{"compound": "AlInSb2", "space_group": "P-4m2, No. 115", "system": "uniaxial strain ∥ [100]: +0.5%", "method": "GW (G0W0 from LDA)", "calculated band gap [eV]": 0.94}
{"compound": "AlB5GaInN8", "space_group": "Pm, No. 6", "method": "revPBE", "calculated band gap [eV]": 2.60}
{"compound": "BiGeSbTe4", "system": "2D sheet, in-plane strain: -0.5%, biaxial", "method": "HSE06@PBE", "calculated band gap [eV]": 0.80}
{"compound": "O6Si2Zr", "space_group": "C222, No. 21", "method": "LDA", "calculated band gap [eV]": 4.78}
{"compound": "GaN", "measured": "band gap 3.42 eV (wurtzite, 300 K)", "method": "HSE06+D3(BJ)", "calculated band gap [eV]": 2.97}
{"compound": "CoIMnP", "space_group": "P3m1, No. 156", "method": "PBE", "calculated band gap [eV]": 0.00}
{"compound": "cubic perovskite CoO3Sr", "system": "(001) plane strained biaxially by -2.4%", "method": "optB88-vdW", "calculated band gap [eV]": 0.00}
{"compound": "Br3Cr", "space_group": "R-3, No. 148", "measured": "optical gap 1.68 eV (4.2 K, optical absorption)", "method": "vdW-DF-C09", "calculated band gap [eV]": 1.28}